| crystal | symmetry | system | expt. | functional | volume per atom [A^3/atom] |
|---|---|---|---|---|---|
| Nb2N | R-3m | - | - | DFT (LDA) | 13.4 |
| Cu2ZnSnS4 | I-4 | - | volume = 20.02 Å³/atom (293 K, diffraction) | SevenNet-l3i5 (machine-learned potential) | 20.4 |
| ordered Ba2Si0.5Ge0.5O4 | Pmn2_1 | at a pressure of 8 GPa | - | PET-OMat-S (machine-learned potential) | 15.5 |
| CuPd3 | I4/mmm | - | - | r2SCAN+SOC | 14.2 |